rhombohedral Sr2AsCl [No. 166]
functional: PBEsol
lowest optical phonon at the zone centre (negative if imaginary): 87.11 cm⁻¹

LuMoO4Br [P-1], -1.6% uniaxial strain along [001]
functional: r2SCAN
remark: without LO-TO splitting
top optical phonon: 962 cm-1

tetragonal ordered Cd0.25Zn0.75O [No. 115]
functional: PBEsol
bulk modulus: 134 GPa

rhombohedral Ta2WB6 [No. 166]
functional: HSE06
transverse speed of sound in a polycrystal: 4.007 km/s
elastic Debye temperature: 636.4 K

trigonal BaYPd2Ga2 [No. 164]
functional: rev-vdW-DF2
energy of formation: -0.8 eV/atom

tetragonal MgCdHg2Se4 [No. 121], uniaxially strained by -1.6% along [100]
functional: HSE06
calculated band gap: 1.0 eV

orthorhombic InAl2BP4 [No. 38]
functional: PET-MAD-S 1.6 (machine-learned potential)
volume: 19 Å³/atom

full-Heusler Co2MnSn
functional: PBEsol
energy of formation: -0.1 eV/atom
experimental value: formation enthalpy -62.41 kJ/mol (powder, 298 K, high-temperature direct synthesis calorimetry)

Al5P4Sb [I-4m2]
functional: GW (G0W0@r²SCAN)
calculated smallest direct gap: 1.758 eV

monoclinic Ga3AlN2Sb2 [No. 8]
functional: HSE06
calculated band gap: 0.0 eV

orthorhombic VWIrPt [No. 47], at the lattice parameters of VWIrNi
functional: HSE12
density of states within about 0.2 eV of the Fermi level: 0.299 states/eV per atom
mean Fermi velocity: 8.899 10⁵ m/s

CaAgRhH6 [F-43m], -0.75% uniaxial strain along [001]
functional: r2SCAN
energy relative to the unstrained cell: 0.123 meV/atom
uniaxial stress, positive in tension: -0.555 GPa